DFT results

compound	symmetry	observed	theory	bulk modulus B [GPa]
CuAg5	C2/m	-	r2SCAN	110
Li10Be3O8	P2/c	-	r2SCAN	86
Y3Ni4	Cmcm	-	r2SCAN	98
MgS	P63/mmc	MgS (Fm-3m): bulk modulus 78.9 GPa (powder, high-pressure equation of state)	r2SCAN	65
MnTa2F12	R-3	-	r2SCAN+U+rVV10	21
ScIn2O2	R-3m	-	r2SCAN	69
calcium zinc arsenate hydroxide (CaZn(AsO4)(OH))	P212121	-	r2SCAN	96
Pr7O8Te2	I4mm	-	r2SCAN+rVV10	49
SrTe2	I4/mcm	-	r2SCAN+rVV10	37
Ge3SiO	P3	-	r2SCAN	66
gallium arsenate (GaAsO4)	P21/c	-	r2SCAN	103
RbTlCa2Re2O10	P4/nmm	-	r2SCAN	35
Mg2PdO4	Imma	-	r2SCAN	153
TiAl2Si	I4/mmm	-	r2SCAN	125
ScHf2TaC4	P4/mmm	-	r2SCAN	243
NaSr4B3N6	Im-3m	-	PBEsol	79
Lu5TaN6	C2/m	-	r2SCAN	213
TlBi2	P6/mmm	-	r2SCAN+rVV10	48
Li4Ba6Mg2NF17	P4/mmm	-	r2SCAN	82
Zn3Ga2Ge3As8	P-4	-	r2SCAN+rVV10	73
tin (Sn)	Ia-3	Sn (I41/amd): bulk modulus 58.2 GPa (cast)	PBEsol	42
Ac3SbTe3	P213	-	r2SCAN+rVV10	53
Bi15MoAs8S12	P3m1	-	r2SCAN+rVV10	42
Fe10GaB3	Fm-3m	-	r2SCAN	183